Measurements on CaTiO3 (Pnma) find a volume of 11.17 Å³/atom (298 K, diffraction). When cubic perovskite CaTiO3 is calculated with DFT (r2SCAN), the average volume per atom is 12 Å³ per atom.
We ran DFT (r2SCAN) on MoO2 (No. 227) (fixed MnO2 cell) and found that its avg. NN distance r_NN is 2.032 Å and its ⟨d⟩ from the Mo site to its 6 NNs is 2.032 Å.